DFT results

With r2SCAN, we obtain for GeSi$_{2}$C$_{2}$Sn [Imm2, No. 44] a volume of 14.8 Å³/atom.
Calculations on K2NiF4-type Sr$_{2}$TiO$_{4}$ with WC yield an elastic constant C33 of 251.5 GPa and an elastic constant C44 of 73.03 GPa.
Calculations on 2H-WS$_{2}$ (biaxially strained by +1.5% in the (0001) plane) with GFN1-xTB (tight binding) (remark: without LO-TO splitting) yield a top optical phonon of 440 cm-1. When unstrained WS2 (P63/mmc) is measured, the highest zone-centre phonon is 438.3 cm⁻¹ (powder, 300 K, infrared reflectance).
With LDA, we obtain for Sb [I4$_{1}$/amd, No. 141] a calculated band gap of 0.00 eV. Experimentally, Sb (amorphous) has a band gap of 0.1 eV.